compound & symmetry & theory & C33 [GPa] & C44 [GPa] & C66 [GPa] & observed \\
\hline
NiO & Fm-3m & r²SCAN+U & 395 & 92.1 & 92.1 & C44 105 GPa (298 K, ultrasonic) \\